LiSiB6 in Cmce, #64
functional: HSE06
HSE06 bulk modulus: 173 GPa
modulus of rigidity from HSE06: 152 GPa
Young's modulus calculated with HSE06: 352 GPa

BaMoF6 in P-1, #2
functional: r2SCAN
ρ_calc: 4.96 g/cm^3
energy above the lowest-energy combination of other phases: -54 meV atom⁻¹
atomization energy per atom: 4.96 eV atom⁻¹

BaMgSi in P4/nmm, #129
functional: r2SCAN
shear elastic modulus: 26 GPa
Young's modulus: 62 GPa

SmPt3Ge in P4/nmm, #129
functional: r2SCAN
shear elastic modulus: 67 GPa
Young's modulus: 177 GPa

Li2Ni3O6 in C2/m
functional: r2SCAN
formation energy from the elements: -1.39 eV atom⁻¹

Li4Ca3Ge2N6 in C2/m
functional: r2SCAN
formation energy from the elements: -0.82 eV atom⁻¹

Ca3TeO6 (calcium orthotellurate) in R-3, #148, (11-20) surface plane
functional: G0W0 from r²SCAN, with the vacuum from r²SCAN
remark: from the mean of two faces 0.8 eV apart; about 1.5 eV less on a face of like energy
ionization energy (G0W0): 7.11 eV
EA (G0W0): 1.13 eV

Rh2Pt3Bi2Sb4 in P-3m1, #164
functional: r²SCAN+D3
K0: 99 GPa

Hf2NiAl3 in R-3m
functional: PBEsol
shear elastic modulus: 92 GPa
Young's modulus: 227 GPa

beta-TeO2 in Pbca
functional: HSE06
calculated smallest direct gap: 3.42 eV
measured: optical gap 3.7 eV (optical absorption)

LaFe4Au3O12 in Im-3, #204
functional: r²SCAN+U
shear elastic modulus: 101 GPa
Young's modulus: 259 GPa

Ni29Ir2O32 in C2/m, #12
functional: r²SCAN+U
total magnetic moment per atom: 0.10 μB/atom

BiICl4 in C2/c, #15
functional: r²SCAN+D4
total magnetic moment per atom: 0.00 μB/atom

Ti4TaN5 in I4/m, (310) surface
functional: r2SCAN
electron work function: 2.78 eV

PdGe2 in Cmce, #64
functional: PBEsol
total magnetic moment per atom: 0.00 μB/atom

MgScAlO4 in P2/m, #10
functional: r2SCAN
formation energy from the elements: -3.41 eV atom⁻¹

SrGeOSe2 in P2_12_12_1, #19, As_Se center
functional: r²SCAN+rVV10, against HSE06's band edges
acceptor level above the VBM: 1.67 eV
trap depth of the deepest defect level, relative to the nearest band edge: 1.67 eV
acceptor-related emission peak energy: 1.28 eV
defect capture barrier Eb (classical): 0.91 eV

CoTe3 in Pnnm, #58, (102) surface plane, spin-unpolarized
functional: r²SCAN+rVV10
electron work function: 4.90 eV

Ba8Pd11 in R-3m, #166
functional: r2SCAN
formation energy from the elements: -0.49 eV atom⁻¹

PbB2O4 (lead metaborate) in Pccn, #56, V_O^0 center
functional: r2SCAN
change in net spin moment caused by a single vacancy: 0.00 Bohr magnetons

NaCu3Hf2O6 in C2/m, (100) surface
functional: r2SCAN
surface energy γ: 0.81 J/m2

Ag6Mn5PoF36 in P1, #1
functional: r²SCAN+U
K0: 29 GPa

Ni2SiP5 in C2/m, #12, (001) surface plane, spin-unpolarized
functional: r2SCAN
surface energy γ: 0.97 J/m2

BiAlO3 in Pmc2_1, #26
functional: r2SCAN
ρ_calc: 7.92 g/cm^3
energy above the lowest-energy combination of other phases: 52 meV atom⁻¹
atomization energy per atom: 5.14 eV atom⁻¹
measured: BiAlO3 (perovskite, R3c): density 8.201 g/cm³ (from unit-cell volume)

Na6SbP in I4_1/amd, #141, (112) surface plane
functional: r2SCAN
surface energy γ: 0.30 J/m2

BaSrHfSnO6 in F-43m, #216
functional: r²SCAN+U ΔSCF, scaled to measurement
estimated energy of the first Ce³⁺ 4f–5d absorption band: 4.24 eV

Hf2TiN in Immm, #71, (103) surface plane
functional: r2SCAN
electron work function: 3.74 eV

In2Ga8As9P in P1, #1
functional: r²SCAN+rVV10
total magnetic moment per atom: 0.00 μB/atom

Rb6PtTe2 in Immm, #71, (101) surface plane
functional: r²SCAN+rVV10
surface energy γ: 0.19 J/m2

K2MgSiS4 in Fddd, #70
functional: r²SCAN+rVV10
K0: 21 GPa

Sr8Cu4(NO4)(AsO4)7 in Pm, #6
functional: r²SCAN+U
formation energy from the elements: -2.02 eV atom⁻¹

Sc2Ti6WN9 in R3m, #160
functional: r2SCAN
total magnetic moment per atom: 0.00 μB/atom